CuRu4Zr5 [P4/mmm, No. 123] by DFT-HSE06 -> density of states within about 0.2 eV of the Fermi level 0.338 states/eV per atom
RbTi5Se8 [C2/m], neutral Se vacancy (site 1 of 4), 28-atom cell, from the pure elements by DFT (LDA) (remark: doubtful: it includes the strain energy of another functional's geometry) -> formation energy 3.69 eV
FrCrSe2 [R-3m] by DFT-r2SCAN -> calculated band gap 1.15 eV
AlB8Ta3 [P6/mmm, No. 191], titanium incorporated on the tantalum sublattice (TiTa) (site 1 of 2), 1 in 12 by DFT-PBEsol -> density of states within about 0.4 eV of the Fermi level 0.242 states/eV per atom
ordered InAs0.75Sb0.25 [I-42m, No. 121], tin incorporated on the arsenic sublattice (SnAs) (site 2 of 2), 1 in 12 by DFT-HSE06 -> calculated gap between filled and empty levels 0.000 eV, largest spin moment on one atom 0.206 μB
Ag2GaS4Sr, (100)-oriented film, about 10 Å thick (on the ordered crystal's own axes), with Te for the outermost S by rev-vdW-DF2 -> work function 5.64 eV
Zr8Bi [I4/mmm], (001) surface, 8.4 Å film by r2SCAN+SOC (remark: doubtful: it includes the strain energy of another functional's geometry) -> surface energy 1.52 J/m²
Co2Pt, (001)-oriented film, about 11 Å thick, with Ni for the outermost Co by HISS (remark: doubtful: the cells may be in different spin or electronic states, so their differences needn't come from the stated change) -> work function 4.64 eV
Rb3Mn2Br7 [I4/mmm] by r2SCAN+rVV10 (remark: not the ground state) -> largest spin moment on one atom 4.604 μB
BiO5RbSr2(100) surface [Immm, No. 71], 4.2 Å film by DFT-HSE06 -> mean distance to the nearest neighbour 2.216 Å, distance between the film's outermost nuclei 3.054 Å, shortest distance between two atoms 2.030 Å
Bi2GeO5 [Cmc21, No. 36] by DFT-PBEsol -> volume 14.4 Å³ per atom [experimental value: volume 14.46 Å³/atom (diffraction)]
Ir2MgNb2 [P4/mbm, No. 127], tungsten incorporated on the niobium sublattice (WNb), 1 in 12 by vdW-DF3-opt2 (remark: doubtful: it includes the strain energy of another functional's geometry) -> substitution energy 0.87 eV
AuPd8Sn2 [C2/m, No. 12] by DFT (LDA) -> density of states within about 0.4 eV of the Fermi level 0.489 states/eV per atom
In2Pt5 [Cccm, No. 66] by DFT-PBEsol -> bulk modulus 195 GPa
Cl3CoK(10-10) surface [P63/mmc, No. 194], 5.9 Å film by PBEsol+DMFT -> largest lasting moment of a d shell in the paramagnet 2.888 μB, largest instantaneous moment of a d shell 2.909 μB
CuRh2 [P-3m1, No. 164], neutral rhodium monovacancy (VRh), 27-atom cell by DFT-r2SCAN -> density of states within about 0.4 eV of the Fermi level 1.180 states/eV per atom
Rh3Ta2 [Fdd2, No. 43] by DFT (LDA) (remark: doubtful: it includes the strain energy of another functional's geometry) -> formation energy -0.48 eV per atom
As3GaIn2 [P21, No. 4], neutral arsenic self-interstitial (As_i), 24-atom cell, from the pure elements by mBEEF (remark: doubtful: it includes the strain energy of another functional's geometry) -> formation energy 2.49 eV
CNTa2 [Cmc21, No. 36] by WC -> calculated band gap 0.00 eV
Ca2CdI6 [C2/m, No. 12], neutral calcium monovacancy (VCa), 27-atom cell, from the pure elements by rVV10 -> formation energy 6.34 eV
Pb7PdPt2 [Fmm2, No. 42] by DFT-r2SCAN -> volume 25.5 Å³ per atom
Se3Ti2 [P21/m, No. 11], neutral titanium monovacancy (VTi) (site 2 of 2), 30-atom cell, Se-rich by SevenNet-0 (machine-learned potential) -> formation energy -1.03 eV
CaPd2SiP [I4mm], (100) surface, 8.2 Å film by DFT-PBEsol -> work function 4.18 eV
Zn2SnAs3 [Cc] by HISS -> calculated band gap 0.00 eV